Ni6AuGe2 (P-3m1)
functional: r²SCAN
remark: the magnetic order is undecided
largest atomic moment: 0.15 μB
magnetisation: 0.07 T
size of the spin polarisation at Fermi level: 59 %
lead of parallel spins over the best other order: 1 meV per magnetic atom

intermetallic Mo2CoAl3 (P6_3/mmc, #194)
functional: r²SCAN
remark: the magnetic order is undecided
net magnetic moment: 0.00 μB/atom

intermetallic Hf3Ti3OsBi2 (P-62m, #189)
functional: r²SCAN
computed band gap: 0.00 eV

WTeSe (P31c, #159)
functional: HSE
computed band gap: 1.59 eV

Al4MgSiAs6 (P-42_1m, #113), (103) slab
functional: r²SCAN
ionization energy: 5.37 eV

strontium indium selenide SrIn2Se2 (R-3m, #166)
functional: r2SCAN+rVV10
bulk modulus: 38 GPa

SnZn14Cd7Mg13Se35 (P1, #1)
functional: HSEsol
computed band gap: 1.32 eV

HfBaNaSbO6 (P4_2/mmc, #131), (001) slab
functional: r²SCAN
remark: may be polar
surface energy: 1.36 J/m2

intermetallic TaGa2Al (I4/mmm, #139), (101) slab
functional: r²SCAN
surface energy: 1.57 J/m2

magnesium aluminum oxide Mg3Al14O24 (Cm, #8)
functional: r²SCAN
shear modulus: 111 GPa
Young's modulus: 281 GPa

LiAl7As6S2 (Pbam)
functional: r2SCAN+rVV10
computed least direct gap: 2.18 eV

Al2PBr3 (I-42d, #122)
functional: r²SCAN
bulk modulus: 20 GPa

Ru6Ta6SiTe23 (Cm, #8)
functional: r²SCAN
shear modulus: 15 GPa
Young's modulus: 37 GPa

CaB2F8 (P2_1/c, #14)
functional: r2SCAN+U, scaled to measurement
energy of Mn²⁺'s emission from r2SCAN+U: 2.51 eV

sodium palladium antimonide Na2Pd2Sb (Cmce, #64), (010) slab, slab: large
functional: learned potential, on a structure that it relaxed and DFT didn't
adsorption energy of H by a learned potential, on a structure that it relaxed and DFT didn't: -0.10 eV
adsorption energy of CO by a learned potential, on a structure that it relaxed and DFT didn't: -0.63 eV
adsorption energy of H less that of CO by a learned potential, on a structure that it relaxed and DFT didn't: 0.53 eV

intermetallic RbSn (I4_1/acd, #142), (001) slab
functional: r²SCAN
surface energy: 0.25 J/m2

lanthanum manganese silicide La3MnSi5 (Fdd2, #43)
functional: r²SCAN
largest atomic moment: 3.47 μB
magnetisation: 0.22 T
size of the spin polarisation at Fermi level: 27 %
lead of parallel spins over the best other order: 17 meV per magnetic atom

rhodium tin sulfide Rh2Sn3S3 (R-3, #148), (0001) slab
functional: r2SCAN+rVV10
surface energy: 1.19 J/m2

lutetium hafnium nitride LuHf2N2 (R-3m, #166)
functional: r²SCAN
computed band gap: 0.00 eV

Cs2MgCl4 (I4/mmm)
functional: r2SCAN+rVV10
volume: 30.6 Å³/atom
experiment: Cs2MgCl4 (Pnma): volume = 34.72 Å³/atom (diffraction)

TaBO4 (I41/amd)
functional: r²SCAN
computed least direct gap: 4.07 eV

inverse spinel Ga2NiO4 (Imma, #74)
functional: r2SCAN+U+rVV10
formation energy: -1.85 eV/atom

AgMg2BaKAs3 (P6_3mc, #186)
functional: GGA-PBEsol
volume: 26.8 Å³/atom

bismuth copper oxide Bi2CuO4 (P4/ncc, #130)
functional: HSE
net magnetic moment: 0.00 μB/atom